face-centered cubic platinum, +1% uniaxial deformation along [111] / GFN1-xTB (tight binding) / volume: 17.3 Å³ per atom [experimental value: unstrained Pt (Fm-3m): volume = 15.08 Å³/atom (diffraction)]
monoclinic AuPS2 (space group #8) / r²SCAN+D3(BJ) (remark: without LO-TO splitting) / highest zone-center phonon frequency: 677 cm⁻¹
ScYAuAg (space group F-43m) / GGA-PBEsol / formation energy: -0.57 eV per atom
tetragonal B2PSb (space group #115) / HSE / formation energy: 0.05 eV per atom
hexagonal trinickel nitride (space group #182), under biaxial strain of -1.2% in the (10-10) plane / BLYP / density of states within about 0.2 eV of the Fermi level: 0.575 states/eV per atom
K2Mg3PbP4 (space group C222) / GGA-PBEsol (remark: doubtful: the gap is so narrow that the bands may be inverted) / mean electron effective mass: 0.23 electron masses
tetragonal SrCu2P4 (space group #139) / GGA-PBEsol (remark: without LO-TO splitting) / highest zone-center phonon frequency: 498 cm⁻¹
monoclinic Cs2NaInI4 (space group #10), under biaxial strain of +1% in the (001) plane / MACE-MPA-0 (machine-learned potential) / volume: 49.7 Å³ per atom
Ti6Zn2AlIn3 (space group I4mm) / LDA (remark: doubtful: it includes the strain energy of another functional's geometry) / formation energy: -0.24 eV per atom
beta-trigermanium tetranitride (space group #176) / M05-2X / theoretical smallest direct gap: 7.131 eV
orthorhombic Au3Cu2 (space group #71) / GGA-PBEsol / bulk modulus: 169 GPa
orthorhombic ordered BaSe0.25Te0.75 (space group #47), under biaxial strain of -1.6% in the (001) plane / HSE / theoretical band gap: 2.28 eV